Calculated properties

Formula & Space group & System & Functional & Remark & Result & observed \\
\hline
KRbMg4As2S2 & C222 & - & PBEsol & doubtful & hole effective mass m$_{h}$* harmonically averaged over directions 1.546 mₑ & - \\
ruthenium nickel silicide (RuNiSi$_{4}$) & P4/mmm & - & PBE & doubtful: it includes the strain energy of another functional's geometry & formation energy from the elements -0.3 eV atom⁻¹ & - \\
inverse Heusler Mn$_{2}$CoAl (110) & F$\bar{4}$3m & slab thickness = 8.0 Å & SCAN & - & theoretical energy band gap 0.0 eV & - \\
Al$_{3}$P$_{2}$As (11$\bar{2}$0) & P3m1 & slab thickness = 3.9 Å & AM05 & - & ionization potential 5.7 eV & - \\
intermetallic LaIn$_{3}$ (111) & Pm$\bar{3}$m & slab thickness = 8.2 Å & PBE & - & density of states within about 0.2 eV of the Fermi energy 0.890 states/eV per atom & - \\
TaW2CN2 & Amm2 & (010) surface, 8.8 Å film & PBE & - & density of states within about 0.2 eV of the Fermi energy 0.421 states/eV per atom & - \\
ordered Rb$_{0.75}$Na$_{0.25}$O$_{3}$ & I$\bar{4}$2m & - & SevenNet-l3i5 (machine-learned potential) & - & cell volume per atom 19 Å³ per atom & - \\
HfSSe & P$\bar{3}$m1 & 2D form, number of layers: 4 & PBEsol & - & EA 5.3 eV & - \\
Al$_{2}$AsBi (11$\bar{2}$0) & R3m & slab thickness = 8.4 Å & PBE+D3 & - & EA 3.8 eV & - \\
cubic VFeSb (110) & - & slab thickness = 4.1 Å & PBE & doubtful & mean nearest-neighbor separation 2.235 Å; film thickness measured between the outermost atomic centers 2.703 Å; smallest interatomic separation 2.058 Å & - \\
ordered PdSi$_{0.5}$Ge$_{0.5}$ & Pmc2$_{1}$ & Al dopant on a Si site (Al$_\text{Si}$), site fraction 1/8 & PBE & - & density of states within about 0.4 eV of the Fermi energy 0.262 states/eV per atom & - \\
LuGaO3 & R3c & (11-20) surface, 10.8 Å film & PBE & - & EA 3.9 eV & - \\
copper & - & (111) thin film, roughly 10 Å in thickness, outermost Cu sites occupied by Sb & PBEsol & - & E$_{vac}$ − E$_{F}$ 3.6 eV & - \\
MnP2GeSe6 & C2 & - & rev-vdW-DF2 & - & net magnetic moment μ 0.5 μ_B/atom & - \\
In$_{2}$AlNSb$_{2}$ & P3m1 & - & PET-OMat-S (machine-learned potential) & - & cell volume per atom 27 Å³ per atom & - \\
intermetallic NbZn$_{3}$ & - & (111) thin film, roughly 9 Å in thickness, outermost Zn sites occupied by Cd & AM05 & - & E$_{vac}$ − E$_{F}$ 4.3 eV & - \\
titania(B) & C2/m & (001) facet, slab thickness = 19.0 Å & PBE & - & EA 4.4 eV & TiO2 (rutile, P42/mnm): electron affinity 3.9 eV (approximate) \\
ordered SnSe$_{0.75}$S$_{1.25}$ & - & 2D form & PBE & doubtful & EA 5.3 eV & - \\
rhombohedral Bi & R-3m & (0001) surface, 3.9 Å film & r²SCAN & - & theoretical smallest direct gap 0.726 eV & bulk Bi (R-3m): smallest direct gap 0.01 eV (0 K, L-point gap of a semimetal, indirect band overlap) \\
zirconium tin sulfide (ZrSnS$_{4}$) & P2/m & 2D form, number of layers: 3 & HSE06 & - & theoretical smallest direct gap 1.711 eV & - \\
rhodium iridium oxide (RhIr$_{3}$O$_{8}$) & Cmmm & In dopant on an Ir site (In$_\text{Ir}$) (site 2 of 2), site fraction 1/6 & PBEsol & - & lattice parameter a 6.396 Å; unit-cell parameter b 6.387 Å; unit-cell edge length c 6.339 Å; average nearest-neighbor distance at the 6-coordinate dopant site 2.086 Å; lattice volume change on a per-atom basis 2.512 % & - \\
ordered Hf$_{0.25}$Zr$_{0.75}$PI & P3m1 & - & MACE-MPA-0+D3(BJ) (machine-learned potential) & - & incompressibility 26 GPa & - \\
beta-indium monoselenide & P6$_{3}$/mmc & 2D form, number of layers: 2 & HSE06@PBE & - & theoretical energy band gap 1.7 eV & InSe (P63/mmc): band gap 1.34 eV (as the energy of the lowest free exciton, at 17 K, by optical absorption, on a single crystal) \\
SnSi2 & Imma & - & LDA & doubtful: it includes the strain energy of another functional's geometry & formation energy from the elements 0.1 eV atom⁻¹ & - \\